{"formula": "Mg2CdZn3O6", "sg": "Cm", "xc": "SevenNet-l3i5 (machine-learned potential)", "shear modulus (Hill average) [GPa]": 35.69, "Young's modulus (Hill average) [GPa]": 97.09, "Poisson's ratio (Hill average)": 0.360}
{"formula": "cubic CsO4Cl", "sg": "F-43m", "experiment": "volume 21.01 Å³/atom (diffraction)", "xc": "DFT (r2SCAN)", "volume [Å³/atom]": 20.3}
{"formula": "Al6As2PSb3", "sg": "P31m", "xc": "HSEsol", "remark": "doubtful: it includes the strain energy of another functional's geometry", "energy of mixing from Al2AsSb and Al2PSb in the P3m1 structure [meV/atom]": -1.100}
{"formula": "Al2Ga2NAs3", "sg": "C2", "xc": "DFT (r2SCAN)", "hole mass (harmonic mean over directions) [m_e]": 0.200}
{"formula": "PdSe2", "sg": "Pa-3", "xc": "WC", "density of states within about 0.4 eV of the Fermi level [states/eV per atom]": 0.554}
{"formula": "La2HfWO8", "sg": "Pc", "case": "neutral La vacancy defect (v_La) (site 2 of 2), supercell of 24 atoms", "xc": "DFT (PBEsol)", "net spin moment of the cell [μB]": 3, "largest spin moment on one atom [μB]": 0.355}
{"formula": "TiNbB2(010) surface", "sg": "Amm2", "case": "film 6.5 angstroms in thickness", "xc": "DFT (r2SCAN)", "calculated band gap [eV]": 0.00}
{"formula": "CdZn4S5", "sg": "R3m", "case": "(11-20) surface, 7.7 Å film", "xc": "RPBE", "electron affinity [eV]": 3.55}
{"formula": "Ta2Br5Cl3", "sg": "Cm", "case": "neutral interstitial Li (Li_i), supercell of 30 atoms", "xc": "PBE+rVV10L", "net spin moment of the cell [μB]": 0.917, "largest spin moment on one atom [μB]": 0.158}
{"formula": "Li7Sn2", "sg": "Cmmm", "case": "(110) surface, 11.9 Å film", "xc": "DFT (PBEsol)", "work function [eV]": 3.77}
{"formula": "niobium disilicide", "case": "(0001)-cut slab, around 9 Å in thickness", "xc": "DFT (r2SCAN)", "density of states within about 0.2 eV of the Fermi level [states/eV per atom]": 0.709}
{"formula": "LuAl3", "sg": "P6_3/mmc", "xc": "DFT (r2SCAN)", "density of states within about 0.2 eV of the Fermi level [states/eV per atom]": 0.329}
{"formula": "chalcopyrite copper gallium selenide(110) surface", "sg": "I-42d", "case": "film 4.0 angstroms in thickness", "xc": "DFT (LDA)", "ionization potential [eV]": 5.84}
{"formula": "SnPtS4", "sg": "Imma", "case": "neutral interstitial O (O_i), vs. pure elements, 24 atoms/cell", "xc": "SCAN", "remark": "doubtful: it includes the strain energy of another functional's geometry", "formation energy [eV]": -0.93}
{"formula": "WMoS2Se2", "sg": "P-3m1", "case": "Nb replacing W (Nb_W), 1-in-6 replacement", "xc": "PBE+D3(BJ)", "remark": "doubtful", "net spin moment of the cell [μB]": 0.326, "largest spin moment on one atom [μB]": 0.061}
{"formula": "Hf2TiC3", "sg": "P-3m1", "case": "neutral C self-interstitial (C_i), supercell of 24 atoms", "xc": "DFT (PBE)", "density of states within about 0.4 eV of the Fermi level [states/eV per atom]": 0.196}
{"formula": "L10 PdAu(110) surface", "sg": "P4/mmm", "case": "film 6.0 angstroms in thickness", "xc": "DFT (PBEsol)", "density of states within about 0.2 eV of the Fermi level [states/eV per atom]": 1.102}
{"formula": "Ga2SeS", "sg": "P6_3mc", "case": "atomically thin sheet, 1 ML", "xc": "HSE06@PBE", "remark": "doubtful", "electron affinity [eV]": 3.61}
{"formula": "zirconium monotelluride", "sg": "P-6m2", "experiment": "a = 3.763, c = 3.862 Å (diffraction)", "xc": "DFT (PBE)", "lattice constant a [Å]": 3.795, "lattice constant c [Å]": 3.889, "density [g/cm³]": 7.492, "mean distance to the nearest neighbour [Å]": 2.929, "mean distance from Te to its 6 nearest neighbours [Å]": 2.929}
{"formula": "Mo2S3Se", "sg": "P2_1/m", "case": "atomically thin sheet, 1 ML", "xc": "rev-vdW-DF2", "remark": "doubtful", "ionization potential [eV]": 5.76}
{"formula": "rhombohedral Bi", "sg": "R-3m", "case": "(0001) surface, 3.9 Å film", "experiment": "Bi (phase not stated): mean surface energy 0.55 J/m² (523 K, approximate value)", "xc": "DFT (r2SCAN)", "surface energy [J/m2]": 0.15}
{"formula": "Ca2HfGeO6", "sg": "Fm-3m", "xc": "DFT (PBEsol)", "electron effective mass [m_e]": 0.37}
{"formula": "InGa2Sb2As", "sg": "P3m1", "case": "(11-20) surface, 6.5 Å film", "xc": "DFT (PBEsol)", "electron affinity [eV]": 4.64}
{"formula": "GeSi4", "sg": "Cm", "case": "Sb replacing Si (Sb_Si) (site 1 of 8), 1-in-24 replacement", "xc": "DFT (PBE)", "substitution energy [eV]": 1.08}